DFT results

GaAl<sub>5</sub>P<sub>3</sub>As<sub>3</sub> [P3m1, trigonal], (0001) biaxial strain, ε = +1% by DFT-r2SCAN -> static dielectric constant 10.4
wolframite-type MgWO4 [P2/c], +0.8% biaxial strain in the (100) plane by DFT-PBEsol -> static dielectric constant 14.0 [measured: unstrained MgWO4 (P2/c): static permittivity = 18 (298 K, component eps11, 5-500 kHz)]
ordered Sc<sub>0.5</sub>Ga<sub>0.5</sub>N [P3m1, trigonal], (11-20) biaxial strain, ε = +3% by DFT-PBEsol -> static dielectric constant 13.5
Zn2InAlO5 [P63/mmc], -1% biaxial strain in the (0001) plane by DFT-PBEsol -> static dielectric constant 10.0
NaAgClBr [R3m] by DFT-PBE -> static dielectric constant 10.9
rutile titania, 7.5 GPa by DFT-PBE (remark: doubtful) -> static dielectric constant 296.9 [measured: TiO2 (rutile, P42/mnm) at ambient pressure: static permittivity = 85 (ceramic, 99.5% TiO2)]
half-Heusler TiCoSb [F-43m], +1.2% biaxial strain in the (111) plane by DFT-PBE -> static dielectric constant 32.4
wurtzite beryllium telluride [P6<sub>3</sub>mc, hexagonal], (0001) biaxial strain, ε = -1.5% by DFT-PBEsol -> static dielectric constant 8.4
cesium bromide (CsBr) [Pm-3m, cubic], in the CsCl lattice by PBE+D3(BJ) -> static dielectric constant 6.2 [measured: unstrained CsBr (CsCl type, Pm-3m): static permittivity = 6.51]
CdBe<sub>3</sub>Te<sub>4</sub> [Cm, monoclinic] by DFT-PBEsol -> static dielectric constant 9.4
zincite (zinc(II) oxide), 4 GPa by DFT-PBEsol (remark: doubtful) -> static dielectric constant 10.1 [measured: ZnO (P63mc) at ambient pressure: static permittivity = 8.84 (compressional-mode transducer orientation)]
hexagonal lithium peroxide, +0.8% strain applied along the [11-20] axis by DFT-PBE -> static dielectric constant 10.3
Au<sub>4</sub>NBr [P-43m, cubic] by DFT-PBEsol (remark: doubtful) -> static dielectric constant 9.6
CuAu-ordered GaAs<sub>0.5</sub>P<sub>0.5</sub>, in the Al<sub>2</sub>AsP lattice by DFT-PBE (remark: doubtful) -> static dielectric constant 15.0
SnO2 [P3221] by DFT-PBE -> static dielectric constant 7.6 [measured: SnO2 (P42/mnm): static permittivity = 9 (ceramic)]
ScSi2TaO8 [I-4m2] by DFT (LDA) -> static dielectric constant 12.8
4H-zinc(II) sulfide [P6<sub>3</sub>mc, hexagonal] by DFT-PBEsol -> static dielectric constant 8.9 [measured: ZnS (F-43m): static permittivity = 8.9 (300 K, oscillator fit to infrared reflectivity)]
cubic boron nitride, +2.4% strain applied along the [110] axis by DFT-PBE -> static dielectric constant 7.1 [measured: unstrained BN (F-43m): static permittivity = 7.1 (300 K, infrared reflectivity)]
WS2 [P63/mmc], +3% biaxial strain in the (0001) plane, other dimensions held by PBE+D3(BJ) -> static dielectric constant 11.9
PbLaAlO<sub>4</sub> [I4mm, tetragonal] by DFT-PBEsol -> static dielectric constant 48.1
rock-salt NaBr [Fm-3m], +3% uniaxial strain along [001] by DFT-PBE -> static dielectric constant 7.9 [measured: unstrained NaBr (Fm-3m): static permittivity = 6.4]
ordered AlP<sub>0.6</sub>As<sub>0.4</sub> [I-4m2, tetragonal] by DFT-PBEsol -> static dielectric constant 10.9
zinc-blende AlP [F-43m], +1.6% biaxial strain in the (110) plane by DFT-PBE -> static dielectric constant 10.6 [measured: unstrained AlP (zincblende, F-43m): static permittivity = 9.8]
Cs<sub>2</sub>NaBr<sub>3</sub> [P-3m1, trigonal] by DFT-PBEsol -> static dielectric constant 6.9